Computed values

## chalcopyrite copper gallium diselenide (space group I$\bar{4}$2d)
LDA+U results
volume: 21.0 Å³ per atom
experiment: volume = 21.76 Å³/atom (293 K, diffraction)

## monoclinic Si$_{3}$Ge$_{2}$C$_{3}$ (space group C2)
PET-OMAD-S+D3(BJ) (machine-learned potential) results
volume: 12.9 Å³ per atom

## ScPdGa (space group P-6m2)
r2SCAN meta-GGA results
volume: 17.4 Å³ per atom

## monoclinic Y$_{2}$Hf$_{2}$N$_{3}$ (yttrium hafnium nitride) (space group C2/m)
r2SCAN meta-GGA results
volume: 15.1 Å³ per atom

## FeCo3N4 (space group P-43m)
DFT-LDA results
volume: 9.0 Å³ per atom

## monoclinic Sc$_{2}$Ga$_{3}$AlN$_{6}$ (scandium gallium aluminum nitride) (space group C2/m)
DFT (PBEsol) results
volume: 9.8 Å³ per atom

## monoclinic LiScSi$_{2}$O$_{6}$ (space group C2/c)
MACE-MPA-0 (machine-learned potential) results
volume: 11.5 Å³ per atom
experiment: volume = 11.02 Å³/atom (diffraction)

## trigonal Ni-Co-Pt compound NiCo$_{2}$Pt (space group P3m1)
PET-OMat-S (machine-learned potential) results
volume: 12.3 Å³ per atom

## Cu5In (space group P-62m)
MACE-MPA-0 (machine-learned potential) results
volume: 13.6 Å³ per atom

## tetragonal Al$_{2}$PAs (space group I$\bar{4}$2d)
r2SCAN meta-GGA results
volume: 21.7 Å³ per atom

## trigonal Hg$_{2}$ZnTe$_{3}$ (mercury zinc telluride) (space group P3m1)
PET-OMAD-S (machine-learned potential) results
volume: 32.4 Å³ per atom

## TiAl8 (space group I4/mmm)
EAM (force field) results
volume: 16.5 Å³ per atom

## monoclinic AlGaSn$_{2}$Te$_{2}$ (aluminum gallium tin telluride) (space group P2/m)
rVV10 results
volume: 33.8 Å³ per atom

## rhombohedral Ag-Cu compound Ag$_{4}$Cu (space group R$\bar{3}$m)
r2SCAN meta-GGA results
volume: 16.2 Å³ per atom

## DyVO4 (space group I41/amd)
DFT (PBEsol) results
volume: 13.2 Å³ per atom
experiment: volume = 13.34 Å³/atom (diffraction)

## orthorhombic BaSrPdAg$_{3}$Ga$_{4}$ (space group I2$_{1}$2$_{1}$2$_{1}$)
PET-MAD-S 1.6 (machine-learned potential) results
volume: 22.1 Å³ per atom